rutile GeO2 (P42/mnm)
functional: DFT-r2SCAN
mass density: 6.223 g/cm3
mean nearest-neighbour distance: 1.877 angstrom
unit-cell edge length a: 4.411 angstrom
cell length c: 2.870 angstrom
mean distance d_avg of the 6 nearest atoms from the Ge site: 1.888 angstrom
lab value: density 6.239 g/cm³ (tetragonal, 298 K), a = 4.388, c = 2.859 Å (tetragonal, X-ray diffraction)

Li3Ga (Fm-3m)
functional: DFT (LDA)
mass density: 2.576 g/cm3
unit-cell edge length a: 6.158 angstrom

MoReB2 (#109)
functional: DFT-PBE
mass density: 12.26 g/cm3
mean nearest-neighbour distance: 2.093 angstrom
unit-cell edge length a: 3.115 angstrom
cell length c: 16.96 angstrom
mean distance d_avg of the 6 nearest atoms from the Re site: 2.310 angstrom

Zn3TeO6 (#146)
functional: DFT-PBEsol
mass density: 6.488 g/cm3
mean nearest-neighbour distance: 1.966 angstrom
unit-cell edge length a: 5.196 angstrom
cell length c: 13.79 angstrom
mean distance d_avg of the 6 nearest atoms from the Zn site: 2.131 angstrom

Ga2S2Te (#139)
functional: DFT-PBE
mass density: 5.452 g/cm3
mean nearest-neighbour distance: 2.698 angstrom
unit-cell edge length a: 4.650 angstrom
cell length c: 9.328 angstrom
mean distance d_avg of the 5 nearest atoms from the Ga site: 2.554 angstrom

Sc2AuSn (F-43m)
functional: DFT-r2SCAN
mass density: 7.982 g/cm3
mean nearest-neighbour distance: 3.015 angstrom
unit-cell edge length a: 6.962 angstrom
mean distance d_avg of the 8 nearest atoms from the Sc site: 3.015 angstrom

PtNi3Pb4 (#160)
functional: DFT-PBE
mass density: 12.52 g/cm3
mean nearest-neighbour distance: 2.752 angstrom
unit-cell edge length a: 8.433 angstrom
cell length c: 7.754 angstrom
mean distance d_avg of the 13 nearest atoms from the Pb site: 3.203 angstrom

gray As (#166)
functional: DFT-PBEsol
mass density: 5.957 g/cm3
mean nearest-neighbour distance: 2.538 angstrom
unit-cell edge length a: 3.790 angstrom
cell length c: 10.07 angstrom
mean distance d_avg of the 6 nearest atoms from the As site: 2.776 angstrom
lab value: density 5.778 g/cm³ (grey α, 298 K), a = 3.762, c = 10.542 Å (diffraction)

TlYTe2 (#140)
functional: DFT-r2SCAN
mass density: 6.305 g/cm3
mean nearest-neighbour distance: 3.159 angstrom
unit-cell edge length a: 8.565 angstrom
cell length c: 7.877 angstrom
mean distance d_avg of the 4 nearest atoms from the Y site: 2.980 angstrom
lab value: TlYTe2 (α-NaFeO2 type, R-3m): density 6.49 g/cm³ (X-ray density)

Cr2OSe (#166)
functional: DFT-PBEsol
mass density: 6.131 g/cm3
mean nearest-neighbour distance: 2.320 angstrom
unit-cell edge length a: 3.339 angstrom
cell length c: 16.75 angstrom
mean distance d_avg of the 3 nearest atoms from the Cr site: 2.253 angstrom

InGaAsCl (#156)
functional: rev-vdW-DF2
mass density: 4.467 g/cm3
mean nearest-neighbour distance: 2.651 angstrom
unit-cell edge length a: 3.576 angstrom
cell length c: 19.80 angstrom
mean distance d_avg of the 3 nearest atoms from the As site: 2.652 angstrom

Ge3Sn3N8 (Pm)
functional: DFT-PBE
mass density: 5.559 g/cm3
mean nearest-neighbour distance: 1.927 angstrom
unit-cell edge length a: 8.340 angstrom
cell parameter along the b axis: 3.290 angstrom
cell length c: 8.426 angstrom
angle between the a and c axes of the conventional cell: 117.6 degrees

PtSc2SnO6 (#187)
functional: DFT-PBEsol
mass density: 6.627 g/cm3
mean nearest-neighbour distance: 2.060 angstrom
unit-cell edge length a: 3.538 angstrom
cell length c: 11.55 angstrom
mean distance d_avg of the 5 nearest atoms from the Pt site: 2.030 angstrom

Ge3S2Se (#71)
functional: DFT-PBEsol
mass density: 5.035 g/cm3
mean nearest-neighbour distance: 2.677 angstrom
unit-cell edge length a: 3.827 angstrom
cell parameter along the b axis: 5.421 angstrom
cell length c: 11.48 angstrom
mean distance d_avg of the 6 nearest atoms from the Ge site: 2.708 angstrom

cobalt pentlandite (Co9S8), ε_biax = +2.25% in the (001) plane
functional: DFT-PBE
mass density: 5.414 g/cm3
mean nearest-neighbour distance: 2.157 angstrom
minimum distance from S to its nearest neighbors: 2.118 angstrom
longest S–neighbour distance in the first coordination sphere: 2.428 angstrom
perpendicular strain ε_⊥ along the (001) normal: -1.579 %
lab value: unstrained Co9S8 (cobalt pentlandite, Fm-3m): density 5.22 g/cm³ (from X-ray cell, natural mineral)

ReWSe2Te2 (P-6m2)
functional: rev-vdW-DF2
mass density: 9.336 g/cm3
mean nearest-neighbour distance: 2.631 angstrom
unit-cell edge length a: 3.482 angstrom
cell length c: 13.27 angstrom
mean distance d_avg of the 6 nearest atoms from the Re site: 2.534 angstrom